Simulation summary

formula; space group; system; functional; remark; V/N [Å³ per atom]; observed
FeYB; P4/nmm; -; MS1; doubtful; 15.9; -
Ni; Fm-3m; +1.5% biaxial strain in the (110) plane; SevenNet-0 (machine-learned potential); -; 11.0; unstrained Ni (Fm-3m): volume 10.94 Å³/atom (diffraction)